compound & space group & system & theory & remark & result & measured \\
\hline
BaS2 & C2/c & Te substituting for S, 1 in 16 & HSE06@PBE & - & computed largest spacing between adjacent energy levels near the Fermi level 2.329 eV; computed energy separation between the highest filled and lowest empty states 2.329 eV & BaS2 (C2/c): optical gap 2.7 eV (give or take 0.1, taken as an indirect gap, at room temperature, from a Tauc plot of transmittance, on a polycrystalline film) \\
gamma-CuTi-type TiAg & - & - & HISS & doubtful & density of states within about 0.2 eV of the Fermi energy 0.241 states/eV per atom; mean magnitude of the group velocity on the Fermi surface 6.699 10⁵ m/s & - \\
MgZn4Se4Te(010) surface & Cm, No. 8 & 6.1 Å film & HSE06 hybrid DFT & - & electron affinity 3.24 eV & - \\
AgCu2 & I4/mmm, No. 139 & - & r2SCAN+D4 & - & density of states within about 0.4 eV of the Fermi energy 0.288 states/eV per atom & - \\